revPBE predicts that TiNbC2 (P4/mmm) (at 1.5 GPa) has a volume of 10.8 Å³ per atom. PBEsol gives TaAs (I41md) a volume of 17.1 Å³ per atom. PBE+D3(BJ) predicts that c-BAs has a volume of 13.8 Å³ per atom. Measurements on BAs (F-43m) find a volume of 13.63 Å³/atom (diffraction). PBE gives NiPt3Pd2Au2 (Fmm2) (+0.75% biaxial strain in the (010) plane) a volume of 15.8 Å³ per atom. CHGNet 0.3.0+D3(BJ) (machine-learned potential) gives InAlP2 (P-4m2) (+1% biaxial strain in the (001) plane) a volume of 22.3 Å³ per atom. PBE predicts that Cu2NiSn (Cmcm) (+1% biaxial strain in the (001) plane) has a volume of 14.1 Å³ per atom. When unstrained Cu2NiSn (Fm-3m) is measured, the volume is 13.26 Å³/atom (diffraction). r2SCAN+rVV10 predicts that Sn3GeSe4 (Pm) (-1% biaxial strain in the (001) plane) has a volume of 25.9 Å³ per atom. PET-OMAD-S (machine-learned potential) predicts that InLiO (C2/m) (at 4 GPa) has a volume of 15.1 Å³ per atom. PBEsol predicts that TiGe (P6_3/mmc) (started as NiAs type) has a volume of 17.4 Å³ per atom. r²SCAN gives V4CN3 (P3m1) (-2.25% uniaxial strain along [11-20]) a volume of 10.7 Å³ per atom. r2SCAN+rVV10 predicts that β-Bi2Pd has a volume of 24.6 Å³ per atom. In experiments on it, the volume is 24.46 Å³/atom (diffraction). EAM (force field) predicts that FePtPdNi (Pmmm) (-4.5% biaxial strain in the (010) plane) has a volume of 12.4 Å³ per atom. PBEsol gives NaLaS2 (I4_1/amd) (started as Fdd2) a volume of 24.8 Å³ per atom. r²SCAN predicts that zinc blende GaBi has a volume of 32.1 Å³ per atom. PBE gives YLaSi2O7 (C2) a volume of 14.0 Å³ per atom. PBE gives Pb4Ta2O9 (P-3m1) a volume of 16.3 Å³ per atom.